Simulation summary

compound	symmetry	case	functional	remark	result	measured
sodium bisulphate	P2₁/c	-	PBE	-	calculated smallest direct gap 5.510 eV	-
Al1 H6 La1	R-3m	biaxially strained by +1% in the (0001) plane	PBE	-	energy relative to the unstrained cell 0.869 meV/atom; mean in-plane stress, positive in tension 1.387 GPa	-
InGaAlN3	P3m1	-	WC	-	calculated smallest direct gap 0.811 eV	-
Ge1 O3 Zn2	P6₃mc	-	PBEsol	-	lowest optical phonon at the zone centre (negative if imaginary) -46.16 cm⁻¹	-
Ti2CoAl3	P4mm	at 5 GPa	PBEsol	-	density of states within about 0.2 eV of the Fermi level 0.757 states/eV per atom	-
Cs2 Se3	Cmc2₁	-	PBEsol	-	calculated band gap 0.68 eV	-
C2 Ga1 Nb1	P3m1	-	PBE	-	energy of formation 0.36 eV per atom	-
Rb4SeS4	P-43m	+3% shear strain between [110] and [001]	PBEsol	-	calculated smallest direct gap 1.443 eV	-
rubidium hexafluoroplatinate(IV)	P-3m1	same cell size and shape as K₂PtF₆	HSE06	-	calculated band gap 4.79 eV	-
Al1 B2 Ga3 N6	Amm2	external pressure of 0.5 GPa	vdW-DF-cx	-	volume 11.9 Å³ per atom	-
C5 Nb1 Ta4	R-3m	-	PET-MAD-S 1.6 (machine-learned potential)	-	lowest optical phonon at the zone centre (negative if imaginary) 74.61 cm⁻¹	-
Nb1 Si8 W3	Immm	-	r2SCAN	-	density 8.787 g/cm³; mean distance to the nearest neighbour 2.622 Å; lattice constant a 4.559 Å; lattice constant b 7.896 Å; lattice constant c 9.126 Å; mean distance from the Nb site to its 10 nearest neighbours 2.637 Å	-
C1 Si6 Sn1	P-42m	+2.25% [001] uniaxial strain	rSCAN	-	volume 18.9 Å³ per atom	-
F6 K1 Na1 V1	F-43m	-	PBE	-	volume 16.4 Å³ per atom	-
Al1 Ga5 N6	Cm	biaxially strained by +1.5% in the (001) plane	GFN1-xTB (tight binding)	-	volume 13.1 Å³ per atom	-
Cu2 Hf1 Zr1	Pmma	-	WC	doubtful: the k-mesh, or the interpolation on it, may be too coarse	density of states at the Fermi level 0.958 states/eV per atom	-
Ga3 In1 N4	P3m1	biaxially strained by -0.5% in the (0001) plane	mBJ	-	calculated smallest direct gap 1.630 eV	In0.25Ga0.75N (alloy, wurtzite, P63mc): band gap = 2.71 eV (film, spectroscopic ellipsometry)
Co3 Cu3 Pt2	P4mm	biaxially strained by -1% in the (001) plane	r2SCAN	-	density of states within about 0.2 eV of the Fermi level 0.654 states/eV per atom; spin polarisation near the Fermi level -60.41 %; largest spin moment on one atom 2.042 μB	-
Au3Pb	Pmmn	-	PBE	-	density of states within about 0.2 eV of the Fermi level 0.297 states/eV per atom	-
Hf1 O8 Ti1 Zr2	Cmm2	biaxially strained by -1.5% in the (001) plane	r2SCAN	-	lattice constant a 6.661 Å; lattice constant b 6.672 Å; lattice constant c 6.421 Å; density 6.248 g/cm³; mean distance to the nearest neighbour 2.009 Å; shortest distance from O to its first shell of neighbours 1.968 Å	-
Ge4 O8 Sn1 W1	P2/m	-	PBEsol	-	energy of formation -1.39 eV per atom	-
VW4Si10	I4/mmm	-1% biaxial strain in the (100) plane	PET-OMAD-S (machine-learned potential)	-	energy relative to the unstrained cell 3.844 meV/atom; mean in-plane stress, positive in tension -4.766 GPa	-
As4 S1 Se1	Pc	-	vdW-DF-cx	-	density of states within about 0.4 eV of the Fermi level 0.383 states/eV per atom	-
C2 Hf1 Si1	P3m1	P3m1 ordering, 38% unlike pairs	PBEsol	-	energy relative to the P3m1 order with 25% unlike pairs 24.90 meV/atom	-
Ge2Sc2Te5	P-3m1	-	HSE03	-	calculated band gap 0.99 eV	-
chromium diselenide	P6₃/mmc	biaxially strained by +2% in the (0001) plane	rev-vdW-DF2	-	lowest optical phonon at the zone centre (negative if imaginary) 21.53 cm⁻¹	-
Cd5HgS6	P-3m1	-	PBEsol	-	lattice constant a 3.829 Å; lattice constant c 18.78 Å; density 6.649 g/cm³; mean distance to the nearest neighbour 2.704 Å	-
aluminum orthophosphate	I-4	-	MS2	-	hole mass (harmonic mean over directions) 4.062 m_e	-
Ge1 Ru1 Sc1	P-62m	biaxially strained by -2.4% in the (0001) plane	LAK	doubtful	density of states within about 0.2 eV of the Fermi level 0.283 states/eV per atom; energy relative to the unstrained cell 17.02 meV/atom	-
Ge1 O4 Ti1	Cmmm	same cell size and shape as GeSiO₄	rSCAN	-	calculated band gap 2.00 eV	-
rock-salt lanthanum arsenide	Fm-3m	+1.5% [110] uniaxial strain	r2SCAN	-	energy relative to the unstrained cell 1.932 meV/atom; uniaxial stress, positive in tension 1.421 GPa	-
Al2 As1 Ga2 P3	Pm	external pressure of 1 GPa	PBE	doubtful	mean electron mass 0.30 electron masses	-